First-principles data

Calculations on SrSnBrF3 (space group P4/nmm) with r²SCAN+rVV10 yield a V/N of 20 Å^3/atom.
With DFT-r2SCAN, we obtain for V2Ni (space group I4/mcm) a V/N of 13 Å^3/atom.
When PtSb2 (Pa-3) is measured, the volume is 22.28 Å³/atom (diffraction). With DFT-r2SCAN, we obtain for pyrite-type PtSb2 (space group Pa-3) a V/N of 23 Å^3/atom.
Experiment gives Na2Ca(SO4)2 (C2/c) a volume of 12.78 Å³/atom (diffraction). Calculations on Na2Ca(SO4)2 (space group C2/c) with DFT-r2SCAN yield a V/N of 13 Å^3/atom.
Calculations on Li2AgCuTe4 (space group Pnma) (spin-paired calculation) with r²SCAN+rVV10 yield a V/N of 25 Å^3/atom.
Calculations on ordered K0.5Na0.5Cl (space group I41/amd) with r²SCAN+rVV10 yield a V/N of 26 Å^3/atom.
With DFT-PBE, we obtain for Hf2SbN2 (space group I4/mmm) a V/N of 18 Å^3/atom.
With DFT-PBEsol, we obtain for SrLa3Si4 (space group Amm2) a V/N of 25 Å^3/atom.
With DFT-r2SCAN, we obtain for KCuH2 (space group I-42d) a V/N of 13 Å^3/atom.
Calculations on Sc2Zr3Si3 (space group P63/mcm) with DFT-r2SCAN yield a V/N of 19 Å^3/atom.
When TlInSe2 (I4/mcm) is measured, the volume is 27.77 Å³/atom (diffraction). Calculations on TlInSe2 (space group P63/mmc) with r²SCAN+rVV10 yield a V/N of 27 Å^3/atom.
With DFT-r2SCAN, we obtain for Li4CdB4 (space group P-3m1) a V/N of 12 Å^3/atom.
With optB88-vdW, we obtain for RbNaSn2P2 (space group P-6m2) a V/N of 29 Å^3/atom.
With r²SCAN+D4, we obtain for LiICl4 (space group P-1) a V/N of 25 Å^3/atom.
As measured, BPO4 (I-4) has a volume of 10.38 Å³/atom (diffraction). With DFT-r2SCAN, we obtain for cristobalite-type BPO4 a V/N of 10 Å^3/atom.
With DFT-r2SCAN, we obtain for Li2AuP (space group F-43m) a V/N of 14 Å^3/atom.
With DFT-r2SCAN, we obtain for SrPdSi3 (space group P4/nmm) a V/N of 19 Å^3/atom.
Experiment gives InS (Pnnm) a volume of 23.29 Å³/atom (diffraction). With DFT-r2SCAN, we obtain for InS (space group Pbca) a V/N of 26 Å^3/atom.
With DFT-r2SCAN, we obtain for K2Li2ZrSe4 (space group C222) a V/N of 27 Å^3/atom.
With DFT-r2SCAN, we obtain for Ti2ON (space group R-3m) a V/N of 10 Å^3/atom.
With DFT-HSE06, we obtain for cubic CdO2 a V/N of 13 Å^3/atom.
With DFT-r2SCAN, we obtain for Zr6OsPb2 (space group P-62m) a V/N of 23 Å^3/atom.
With DFT-r2SCAN, we obtain for TiMoSn (space group Pnma) a V/N of 18 Å^3/atom.